In experiments on SnS2 (hexagonal, P-3m1), the density is 4.51 g/cm³. With PBEsol, we obtain for cubic SnS₂ (space group Fd3̄m) a cell parameter a of 10.37 Å, a density of 4.361 g/cc, an average distance from each atom to its closest neighbor of 2.575 Å and a smallest interatomic separation of 2.575 Å.
With PBE, we obtain for Bi substituting for Ge in A15 Nb3Ge (space group Pm-3n) (1 in 8) a cell parameter a of 5.187 Å, a mean dopant–neighbour distance over the 12 closest atoms of 2.989 Å and a ΔV/V (per-atom volumes) of 1.702 %.
In the lab, BaTiO3 (Amm2) shows a = 3.99, b = 5.669, c = 5.682 Å (diffraction, on the paper's own axes). With PBEsol, we obtain for orthorhombic perovskite BaTiO₃ a cell parameter a of 3.961 Å, a b of 5.684 Å and a unit cell dimension c of 5.706 Å.
With rev-vdW-DF2, we obtain for rhombohedral GeSb₂S₄ (space group R3m) a cell parameter a of 3.864 Å and a unit cell dimension c of 37.67 Å.
Calculations on a substitutional Ge impurity at the Sb site (site 2 of 3) in trigonal InGa₅As₃Sb₃ (space group P3m1) (1-in-9 replacement) with LDA yield a cell parameter a of 4.132 Å, a unit cell dimension c of 20.63 Å, a mean dopant–neighbour distance over the 4 closest atoms of 2.417 Å and a ΔV/V (per-atom volumes) of -1.349 %.
With PBE+D3(BJ), we obtain for a substitutional Sb impurity at the Sn site in t-BaSnF₄ (1-in-4 replacement) a cell parameter a of 4.406 Å, a unit cell dimension c of 10.51 Å, a mean dopant–neighbour distance over the 5 closest atoms of 2.159 Å and a ΔV/V (per-atom volumes) of -2.963 %.
In experiments on Ru2FeSn (Fm-3m), a = 6.202 Å (diffraction). With PBEsol, we obtain for cubic Ru₂FeSn (space group Fm3̄m) a cell parameter a of 6.149 Å, a density of 10.76 g/cc, an average distance from each atom to its closest neighbor of 2.663 Å and a smallest interatomic separation of 2.663 Å.
Calculations on a substitutional Fe impurity at the Co site (next to 9 Co and 3 Pd) in rhombohedral Co₅Pd (space group R32) (1-in-20 replacement) with PBEsol yield a cell parameter a of 4.370 Å, a unit cell dimension c of 12.19 Å, a mean dopant–neighbour distance over the 12 closest atoms of 2.516 Å and a ΔV/V (per-atom volumes) of 0.415 %.
Calculations on NbZrO4 (space group P-4m2) with PBE yield a cell parameter a of 3.593 Å and a unit cell dimension c of 5.174 Å.
Calculations on a substitutional Sb impurity at the W site in trigonal WTaSe₃Te (space group P3m1) (1-in-4 replacement) with rev-vdW-DF2 yield a cell parameter a of 3.493 Å, a unit cell dimension c of 13.12 Å, a mean dopant–neighbour distance over the 6 closest atoms of 2.879 Å and a ΔV/V (per-atom volumes) of 3.017 %.
In the lab, SnCl2 (Pnma) shows a = 7.793, b = 4.43, c = 9.207 Å (diffraction, on the paper's own axes). Calculations on cotunnite-type SnCl₂ (space group Pnma) with rev-vdW-DF2 yield a cell parameter a of 7.709 Å, a b of 4.385 Å and a unit cell dimension c of 9.194 Å.
Calculations on a substitutional Ag impurity at the Pt site (next to 1 Ge, 3 Si and 4 Zr) in rhombohedral Zr₂Pt₂GeSi (space group R3m) (1-in-8 replacement) with PBE yield a cell parameter a of 4.371 Å, a unit cell dimension c of 21.39 Å, a mean dopant–neighbour distance over the 8 closest atoms of 2.705 Å and a ΔV/V (per-atom volumes) of 0.646 %.
With PBE, we obtain for orthorhombic HgZnSTe (space group Pmm2) a cell parameter a of 4.227 Å, a b of 4.329 Å and a unit cell dimension c of 6.114 Å.
Calculations on Cu substituting for Mg in MgSO4 (space group Cmcm) (16.7% Cu) with PBE yield a cell parameter a of 5.241 Å, a b of 7.984 Å, a unit cell dimension c of 6.626 Å, a mean dopant–neighbour distance over the 6 closest atoms of 2.164 Å and a ΔV/V (per-atom volumes) of 0.600 %.
With r²SCAN, we obtain for cubic Hf₄C₃N (space group Pm3̄m) a cell parameter a of 4.603 Å.
With r²SCAN, we obtain for monoclinic Sr₂InAl₇ (space group C2) a cell parameter a of 6.357 Å, a b of 11.24 Å and a unit cell dimension c of 6.441 Å.
Calculations on tetragonal Al₅P₂As₃ (space group I4̄m2) with r²SCAN yield a cell parameter a of 3.956 Å, a unit cell dimension c of 27.96 Å, a density of 3.201 g/cc, an average distance from each atom to its closest neighbor of 2.411 Å and a smallest interatomic separation of 2.390 Å.
Calculations on cubic Mg₄SnSiO₈ (space group F4̄3m) with PBEsol yield a cell parameter a of 8.359 Å, a density of 4.231 g/cc, an average distance from each atom to its closest neighbor of 1.873 Å and an average nearest-neighbor distance around Mg (CN = 6) of 2.087 Å.
Calculations on a substitutional Ni impurity at the Cu site in cubic Be₂Cu (space group Fd3̄m) (1-in-8 replacement) with PBE yield a cell parameter a of 5.987 Å, a mean dopant–neighbour distance over the 16 closest atoms of 2.489 Å and a ΔV/V (per-atom volumes) of -0.877 %.
Calculations on tetragonal Ti₂HfCN₂ (space group I4/mmm) with PBEsol yield a cell parameter a of 3.101 Å and a unit cell dimension c of 12.92 Å.
Calculations on cubic FeIrMn₂ (space group Fm3̄m) with PBE yield a cell parameter a of 5.871 Å.
Calculations on a substitutional Sn impurity at the P site (site 1 of 2) in orthorhombic Al₅P₂As₂Sb (space group Imm2) (1-in-6 replacement) with r²SCAN yield a cell parameter a of 4.044 Å, a b of 4.054 Å, a unit cell dimension c of 28.88 Å, a mean dopant–neighbour distance over the 4 closest atoms of 2.602 Å and a ΔV/V (per-atom volumes) of 2.601 %.
Calculations on P substituting for N (next to 6 Ti) in Ti3Nb2N5 (space group I4/mmm) (10% P) with PBEsol yield a cell parameter a of 3.096 Å, a unit cell dimension c of 21.65 Å, a mean dopant–neighbour distance over the 6 closest atoms of 2.229 Å and a ΔV/V (per-atom volumes) of 5.595 %.
With r²SCAN, we obtain for a substitutional Ba impurity at the Rb site in vacancy-ordered double perovskite Rb₂SnBr₆ (space group Fm3̄m) (1-in-8 replacement) a cell parameter a of 10.71 Å, a mean dopant–neighbour distance over the 12 closest atoms of 3.653 Å and a ΔV/V (per-atom volumes) of -1.310 %.
With PBE+D3(BJ), we obtain for monoclinic W₂S₃Se (space group C2/m) a cell parameter a of 25.29 Å, a b of 3.185 Å and a unit cell dimension c of 5.512 Å.
Calculations on monoclinic AlIn₂GaP₄ (space group Pm) with r²SCAN yield a cell parameter a of 6.596 Å, a b of 3.998 Å, a unit cell dimension c of 6.955 Å and a β angle of the conventional unit cell of 90.03 degrees.
With PBEsol, we obtain for CoNiCu2Al6 (space group P3m1) a cell parameter a of 4.042 Å and a unit cell dimension c of 9.815 Å.
Measurements on ScAlO3 (Pnma) find a = 5.232, b = 7.205, c = 4.937 Å (283 K, diffraction, on the paper's own axes) and a density of 4.28 g/cm³ (perovskite). Calculations on ScAlO₃ perovskite with PBEsol yield a cell parameter a of 5.226 Å, a b of 7.209 Å, a unit cell dimension c of 4.925 Å, a density of 4.294 g/cc, an average distance from each atom to its closest neighbor of 1.926 Å and a smallest interatomic separation of 1.885 Å.
Calculations on monoclinic YScAlN₃ (space group Pm) with PBE yield a cell parameter a of 5.645 Å, a b of 3.180 Å and a unit cell dimension c of 7.876 Å.
Calculations on Ag substituting for Cd in Li2AuCd (space group Fm-3m) (1 in 8) with r²SCAN yield a cell parameter a of 6.294 Å, a mean dopant–neighbour distance over the 8 closest atoms of 2.657 Å and a ΔV/V (per-atom volumes) of -0.789 %.
Calculations on a substitutional Bi dopant in Si (1-in-32 replacement) with PBEsol yield a cell parameter a of 5.472 Å, a mean dopant–neighbour distance over the 4 closest atoms of 2.642 Å and a ΔV/V (per-atom volumes) of 2.010 %.
Calculations on a substitutional Nb impurity at the Ti site in TiN (1-in-16 replacement) with PBE yield a cell parameter a of 4.260 Å, a mean dopant–neighbour distance over the 6 closest atoms of 2.173 Å and a ΔV/V (per-atom volumes) of 0.905 %.